compound & symmetry & method & computed smallest direct gap [eV] & computed fundamental gap including spin–orbit effects [eV] & experiment \\
\hline
SnTl2Se4 & Ama2 & HSE06 & 1.85 & 1.65 & - \\
copper cadmium germanium sulfide & I-42m & HSE06 & 1.60 & 1.60 & Cu2CdGeS4 (orthorhombic wurtzite-like, Pmn21): band gap = 2.05 eV (quoted from earlier experiment); Cu2CdGeS4 (orthorhombic, Pmn21): band gap = 2.05 eV \\